| Formula | Symmetry | Case | Method | Remark | Result | expt. |
|---|---|---|---|---|---|---|
| platinum iron nickel silicide (Pt2FeNi2Si2) | C2/m | FM configuration | HSE06 | doubtful: the cells may be in different spin or electronic states, so their differences needn't come from the stated change | net magnetic moment 0.47 μB per atom | - |
| intermetallic ScAuSn | P-6m2 | - | PET-MAD-S 1.6 (machine-learned potential) | - | elastic Debye temperature 219.3 K | - |
| Ni2In-type Mn2Sn | - | FM state | PBEsol | - | volume 15.2 Å³ per atom | Mn2Sn (P63/mmc): volume 15.48 Å³/atom (diffraction) |
| Hf3VC3N | R3m | - | SG4 | - | computed band gap 0.00 eV | - |
| intermetallic Sc3Ag2Cu | P-3m1 | - | PBEsol | - | formation energy -0.28 eV per atom | - |
| HgGeZn2Te4 | C2/m | - | PET-OMAD-S (machine-learned potential) | - | bulk modulus 56 GPa | - |
| C12H16Cl2AuN4O2 | P-1 | at 8 GPa | r²SCAN+D3(BJ) | - | longest distance from Cl to its first shell of neighbours 2.489 Å; change in volume -22.41 % | - |
| HfZrTi2S4Se4 | C2/m | - | rev-vdW-DF2 | - | volume 21.7 Å³ per atom | - |
| HfZr2Se6 | P-31c | +2% biaxial strain in the (0001) plane | GLLB-SC | - | mean electron effective mass 0.64 electron masses | - |
| lead mercury telluride (PbHg2Te3) | P-3m1 | pressurized to 3 GPa | r²SCAN | - | density of states within about 0.2 eV of the Fermi level 0.269 states/eV per atom | - |
| Zr5Ni4Al | P4/m | +0.8% uniaxial strain along [110] | PBEsol | - | volume 16.6 Å³ per atom | - |
| Pb2CdS2Se | Immm | - | SOGGA | - | computed band gap 0.33 eV | - |
| YRh2B2C | I4/mmm | - | optB88-vdW | - | density of states within about 0.2 eV of the Fermi level 0.350 states/eV per atom | - |
| palladium lithium antimonide (Pd5Li2Sb) | I4/mmm | - | PET-OMat-S (machine-learned potential) | - | formation energy -0.41 eV per atom | - |
| As4Se2S3 | C2/c | - | r²SCAN-L | - | median energy of the optical transitions 3.813 eV | - |
| yttrium scandium indium nitride (YScInN3) | Imm2 | uniaxial strain ε = -0.75% along [001] | PET-OMat-S (machine-learned potential) | - | volume 13.1 Å³ per atom | - |
| C4H5F2NO2 | P21/c | - | r²SCAN+D3(BJ) | - | lattice constant a 9.099 Å; lattice constant b 5.169 Å; lattice constant c 10.60 Å; density 1.834 g/cm³; mean distance to the nearest neighbour 1.177 Å; β of the conventional cell 95.37 ° | a = 9.27, b = 5.338, c = 10.816 Å (single crystal, 293 K, single-crystal X-ray diffraction, on the paper's own axes) |
| intermetallic Ti3Ga | I4/mmm | - | PET-OMAD-S (machine-learned potential) | - | formation energy -0.34 eV per atom | - |
| SrB2S4 | R-3 | +3% biaxial strain parallel to (0001) | MACE-MPA-0 (machine-learned potential) | - | volume 24.3 Å³ per atom | unstrained SrB2S4 (R-3): volume 21.93 Å³/atom (diffraction) |
| gold sodium sulfide (AuNaS) | Cmcm | in the AuCuS lattice | r²SCAN | - | computed band gap 1.64 eV | - |
| intermetallic Be4FePb | F-43m | - | BEEF-vdW | - | Poisson's ratio (Hill average) 0.384; longitudinal speed of sound in a polycrystal 4.567 km/s; transverse speed of sound in a polycrystal 1.980 km/s; elastic Debye temperature 300.1 K | - |
| high-pressure delta-V2O5 | - | - | WC | - | hole mass (harmonic mean over directions) 1.745 m_e | - |
| intermetallic Ru12Al2Ga | I4/m | - | PET-OMat-S (machine-learned potential) | - | formation energy -0.04 eV per atom | - |
| intermetallic Ta3W2Mo3 | Pmmm | - | revTPSS | doubtful: it includes the strain energy of another functional's geometry | formation energy -0.13 eV per atom | - |
| InCuO | Cmme | at 2.5 GPa | optB88-vdW | - | density of states within about 0.2 eV of the Fermi level 0.105 states/eV per atom | - |
| CClN | I4mm | - | rVV10 | - | volume 22.5 Å³ per atom | CClN (Pmmn): volume 21.63 Å³/atom (diffraction) |
| CoAsO4 | C2/m | - | rev-vdW-DF2 | - | formation energy -1.25 eV per atom | - |
| Hf2WCo3AlGe2 | Pm | - | r²SCAN | - | formation energy -0.29 eV per atom | - |
| barium aluminum hafnium oxide (BaAl2HfO6) | P4/mmm | - | r²SCAN | - | lattice constant a 3.735 Å; lattice constant c 7.439 Å; density 7.454 g/cm³; mean distance to the nearest neighbour 1.990 Å | - |
| Ca2Mg2SiGe | Pmc21 | - | PBEsol | - | formation energy -0.53 eV per atom | - |
| Ge2Ga2S5 | P-3m1 | -3.6% biaxial strain parallel to (0001) | LDA | - | volume 17.5 Å³ per atom | - |
| magnesium tantalum oxide (Mg2Ta2O7) | C2/m | uniaxial strain ε = -1% along [100] | HSE06 | - | onset of strong absorption (10 per μm) 6.102 eV; reflectance at 589 nm 8.908 %; refractive index at 589 nm 1.851; extinction coefficient at 589 nm 0.000; refractive index at 193 nm 2.527; extinction coefficient at 193 nm 0.467 | - |